First-principles data

LiMgVO4 (space group Cmcm), neutral V vacancy, 28-atom cell / PBEsol+U / calculated widest band gap in the vicinity of the Fermi level: 1.549 eV / calculated electronic gap between occupied and empty levels: 0.156 eV; vs lab value: undoped LiMgVO4 (Cmcm): band gap 3.43 eV (powder, UV-Vis diffuse reflectance)
monoclinic Ge5SiP6 (space group Cm) / PBE+D3(BJ) (remark: doubtful: the gap is so narrow that the bands may be inverted) / electron band mass: 0.28 m0
rhombohedral yttrium indium nitride Y3In2N5 (11-20) surface (space group R-3m), 3.4 Å slab / PBE / ⟨d_NN⟩: 2.153 Å / slab thickness between the outermost nuclei: 1.577 Å / minimum atomic pair distance r_min: 2.139 Å
orthorhombic NbTi3Si2Ge2 (space group Pmmm), Sb_Si, dopant: Sb, 25% / SCAN / mean density of states in a window of roughly ±0.4 eV centred on E_F: 0.499 states/eV per atom
monoclinic CdGeZn2Sn2O8 (space group C2/m) / SevenNet-0 (machine-learned potential) / V/N: 13 Å³ per atom
monoclinic intermetallic Ni3Al4 (001) surface (space group C2/m), 13.7 Å slab / r²SCAN (remark: doubtful) / mean density of states in a window of roughly ±0.2 eV centred on E_F: 0.491 states/eV per atom
orthorhombic cadmium mercury zinc telluride CdHgZnTe3 (100) surface (space group Imm2), 6.7 Å slab / RPBE / electron affinity χ: 3.4 eV
tetragonal intermetallic TaNb3Co8 (space group P-4m2) / MS2 / mean density of states in a window of roughly ±0.4 eV centred on E_F: 1.276 states/eV per atom
monoclinic Ge2SiN4 (space group Pm), Al_Ge (site 3 of 4), on 1 of 12 sublattice sites / PBEsol+D3 (remark: doubtful: the moment doesn't fit the electron count, so bands are partly filled on this k-mesh) / cell spin magnetic moment: 0.777 Bohr magnetons / maximum site-projected spin moment: 0.157 Bohr magnetons
rhombohedral BiSbTe3 (space group R3m) / PBE+D3(BJ) (remark: doubtful: the gap is so narrow that the bands may be crossed or inverted) / calculated E_gap: 0.1 eV
orthorhombic hafnium zirconium nitride HfZr4N5 (space group Immm) / RPBE / V/N: 12 Å³ per atom
orthorhombic intermetallic WMo3 (010) surface (space group Immm), 8.9 Å slab / PBE / mean density of states in a window of roughly ±0.2 eV centred on E_F: 0.882 states/eV per atom
hexagonal vanadium niobium carbide VNbC2 (11-20) surface (space group P-6m2), 5.9 Å slab / PBEsol / mean density of states in a window of roughly ±0.2 eV centred on E_F: 0.563 states/eV per atom / spin polarization around the Fermi energy: 10.44 % / maximum site-projected spin moment: 0.302 Bohr magnetons
trigonal HfSn2S5Se (space group P3m1), Sb_Se, on 1 of 4 sublattice sites / HSEsol / maximum site-projected spin moment: 0.190 Bohr magnetons
indium nitride, (110) surface slab, approximately 11 Å thick, with Ga on the outermost In sites / HSE06@PBE / ionization energy: 6.3 eV
YTaGa6 (space group I4mm), (100) surface, 8.0 Å film / PBE (remark: doubtful: the cells may differ in a second way, such as a distortion that only some of them made, so their differences needn't come from the stated change) / specific surface energy: 1.0 J/m^2
W3S4Se2 (space group Cm), sheet, 1 layer / MACE-MPA-0+D3(BJ) (machine-learned potential) / cleavage energy: 0.5 J/m^2
orthorhombic tungsten molybdenum telluride WMoTe4 (space group Pmma) / PBE0@PBE (remark: doubtful: the step to a band edge, which was taken from another method's bands, may not hold here) / calculated widest band gap in the vicinity of the Fermi level: 1.792 eV / calculated electronic gap between occupied and empty levels: 1.792 eV
SnF2 (space group Fm-3m) / PBE / Hill-averaged shear modulus G_H: 15.68 GPa / E_VRH: 43.87 GPa / C11: 102.6 GPa / C12: 57.07 GPa / C44: 12.16 GPa / polycrystalline Poisson's ratio ν (Hill average): 0.399; vs lab value: SnF2 (monoclinic, C2/c): shear modulus 12.06 GPa (single crystal, 293 K, Hill average of single-crystal constants, ultrasonic pulse), Poisson's ratio 0.216 (single crystal, 293 K, Hill average of single-crystal constants, ultrasonic pulse)
wurtzite GaN (space group P63mc), neutral Ga vacancy, 36-atom cell / HSE06@PBE / calculated widest band gap in the vicinity of the Fermi level: 1.404 eV / calculated electronic gap between occupied and empty levels: 0.477 eV / cell spin magnetic moment: 2.98 Bohr magnetons / maximum site-projected spin moment: 0.233 Bohr magnetons; vs lab value: undoped GaN (P63mc): band gap 3.4 eV (bulk)
trigonal magnesium cadmium telluride MgCdTe2 (space group P3m1), Sb_Te (site 4 of 6), on 1 of 18 sublattice sites / PBEsol (remark: doubtful) / cell spin magnetic moment: 0.499 Bohr magnetons / maximum site-projected spin moment: 0.086 Bohr magnetons
rhombohedral zinc metastannate (space group R32) / LDA / E_f: -1.8 eV atom⁻¹
cubic magnesium zinc aluminum oxide MgZnAl4O8 (space group F-43m), N_O (next to 3 Al and 1 Mg), dopant: N, 3.12% / PBEsol (remark: doubtful) / maximum site-projected spin moment: 0.459 Bohr magnetons
trigonal WMo3SeTe7 (space group P3m1), Cr_Mo (site 3 of 3), on 1 of 12 sublattice sites / HSE06 / calculated widest band gap in the vicinity of the Fermi level: 0.940 eV / calculated electronic gap between occupied and empty levels: 0.940 eV
monoclinic Ga5AlSb3P3 (space group Cm) / r²SCAN (remark: doubtful: it includes the strain energy of another functional's geometry) / E_f: -0.3 eV atom⁻¹
Cd2ZnS3 (space group Imm2), neutral Cd-on-Zn antisite, 30-atom cell, from the pure elements / PET-OMat-S (machine-learned potential) / formation energy: 0.3 eV
Pt3S3TeSe2, free-standing 2D crystal / PBE (remark: doubtful) / ionization energy: 5.3 eV
orthorhombic intermetallic Ba2Sn (010) surface (space group Pnma), 11.4 Å slab / LDA (remark: doubtful: it includes the strain energy of another functional's geometry) / specific surface energy: 0.7 J/m^2
tetragonal copper titanium sulfide Cu4TiS4 (001) surface (space group I-42m), 5.3 Å slab / PBE / electron affinity χ: 4.3 eV
HgZnO2 (space group P3m1), (11-20) surface, 3.4 Å film / PBE / electron affinity χ: 4.2 eV
monoclinic hafnium oxide (001) surface (space group P21/c), 7.8 Å slab / HSE06 / calculated E_gap: 5.9 eV; vs lab value: bulk HfO2 (monoclinic, P21/c): band gap 5.7 eV
Sn2PtS3Se3 (space group Cm), neutral Pt vacancy, 36-atom cell, from the pure elements / rVV10 (remark: doubtful: it relaxed to a cell whose proportions differ from the given one's by over 8%) / formation energy: 4.1 eV